r2SCAN0 predicts that chalcopyrite CuAlS2 (space group I-42d) has an energy of formation of -1.10 eV per atom.

HSE predicts that EuGa2Se4 (space group Fddd) has a volume of 27.0 Å³ per atom. In the lab, it shows a volume of 26.18 Å³/atom (diffraction).

DFT-LDA gives PtTe (space group R-3m) a longitudinal speed of sound of 3.14 km/s, a transverse speed of sound of 1.60 km/s and a Debye temperature of 186 K.

HSE06+D3 predicts that hydrogen trititanate (Ti3O5(OH)2) (space group C2/m) has a volume of 11.2 Å³ per atom. Experimentally, it has a volume of 11.31 Å³/atom (300 K, diffraction).